Simulation summary

At the DFT (PBEsol) level, hexagonal GaInO3 shows a mh* (harmonic average over directions) of 1.549 mₑ.
According to DFT (PBE), the barium aluminum tantalum oxide Ba2AlTaO6 (P4/mmm) (remark: doubtful) has a mh* (harmonic average over directions) of 1.339 mₑ.
According to DFT (PBEsol), the yttrium aluminum nitride YAl3N4 (C2/m) has a mh* (harmonic average over directions) of 0.531 mₑ.
According to DFT (LDA), O8Si3Ti (R3m) (remark: doubtful: the differences between the cells may be largely numerical noise or rounding) has a mh* (harmonic average over directions) of 1.458 mₑ.
According to DFT (r2SCAN), the lanthanum bismuth iron oxide LaBi2FeO6 (R3) (at 15 GPa) (remark: doubtful) has a mh* (harmonic average over directions) of 2.024 mₑ.
At the DFT (PBEsol) level, the lanthanum iron oxide LaFeO3 (P3m1) (on the lattice of LaScO3) shows a mh* (harmonic average over directions) of 1.970 mₑ and a highest spin magnetic moment among all atomic sites of 3.516 μB. Measurements on unstrained LaFeO3 (Pnma) find an ordered moment of 3.77 μB (powder, for Fe, time-of-flight neutron diffraction).
According to DFT (LDA), the scandium indium aluminum oxide Sc2InAlO6 (R3) (-2% biaxial strain in the (0001) plane) (remark: doubtful) has a mh* (harmonic average over directions) of 2.523 mₑ.
At the revPBE level, ordered CdS0.5Se0.5 (P-4m2) shows a mh* (harmonic average over directions) of 0.241 mₑ.
According to r2SCAN+rVV10, the silver vanadium oxide Ag3VO4 (C2/c) has a mh* (harmonic average over directions) of 1.254 mₑ.
At the GLLB-SC level, Al2BN3 (P6_3mc) (at 12 GPa) shows a mh* (harmonic average over directions) of 0.907 mₑ.
At the LDA (VWN) level, the yttrium gallium nitride Y2GaN3 (I4/mmm) shows a mh* (harmonic average over directions) of 0.358 mₑ.
According to DFT (LDA), the magnesium scandium gallium oxide Mg2ScGa3O8 (Cm) (-0.75% biaxial strain in the (001) plane) (remark: doubtful) has a mh* (harmonic average over directions) of 1.107 mₑ.